Computed values

crystal & symmetry & case & method & remark & result & expt. \\
\hline
tetragonal SiTa$_2$ & I4/mcm & uniaxial [110] strain of +1.6% & HSE06 & - & computed energy gap 0.0 eV & unstrained SiTa2 (I4/mcm): band gap = 0 eV (metallic, no gap) \\
cubic Br$_6$Cs$_2$KY & Fm-3m & +3.6% biaxial strain parallel to (001), zero out-of-plane strain & r²SCAN & doubtful & directionally averaged hole effective mass (harmonic mean) 2.039 m_e & - \\
CsCl-type GaRu & - & - & HSE06 & - & atomic volume 13 Å³/atom & volume = 13.64 Å³/atom (diffraction) \\
cubic Co$_4$FeZr & F-43m & -3.6% biaxial strain parallel to (001), zero out-of-plane strain & HSE06 & - & magnetization M 1.5 Bohr magnetons per atom & - \\
rhombohedral BaBiO$_3$ & - & under +1.2% shear between [0001] and [11-20] & PBEsol & - & DOS near E$_F$ (about ±0.2 eV) 0.055 states/eV per atom; tangential stress 0.274 GPa & - \\
trigonal S$_5$Te$_3$V$_2$W$_2$ & P3m1 & - & r2SCAN+D3(BJ) & - & formation energy from the elements -0.7 eV atom⁻¹ & - \\
hexagonal FGaSe & P6$_3$mc & - & r²SCAN & - & atomic volume 16 Å³/atom & - \\
tetragonal Ge$_2$Nb$_2$W & P4/mbm & - & PET-OMat-S (machine-learned potential) & - & single-crystal elastic constant C44 104.3 GPa; Poisson's ratio (Voigt–Reuss–Hill average) 0.307; longitudinal sound speed in the polycrystalline material 5.349 km s⁻¹; transverse elastic wave velocity in the polycrystal 2.822 km s⁻¹; θ$_D$ from elastic constants 369.0 K & - \\
KScTe2 & R-3m & - & AM05 & - & atomic volume 32 Å³/atom & - \\
trigonal HfSe$_4$Sn & P-3m1 & -1% biaxial strain parallel to (0001) & r2SCAN+rVV10 & - & computed energy gap 0.6 eV & - \\
RuCo2NiAl2 & P3m1 & at 5 GPa & r²SCAN & - & volumetric change -2.371 % & - \\
AgSn2InTe4 & P2/m & - & PET-OMAD-S (machine-learned potential) & without LO-TO splitting & highest-frequency Γ mode without LO–TO splitting 135 cm-1 & - \\
tetragonal Mn$_3$Ti$_5$ & P4/mmm & - & PBEsol & - & atomic volume 14 Å³/atom & - \\
1T-SiTe$_2$ & - & uniaxial [1-100] strain of -1.2% & HSE06+D3(BJ) & - & computed energy gap 0.0 eV & - \\
tetragonal BiCa$_4$N$_2$SbZn$_2$ & P4/mmm & - & PBEsol & - & atomic volume 20 Å³/atom & - \\
LiH3O2 & C2/m & +1.5% biaxial strain in the (001) plane, other dimensions held & r2SCAN+D4 & doubtful & directionally averaged hole effective mass (harmonic mean) 3.601 m_e & - \\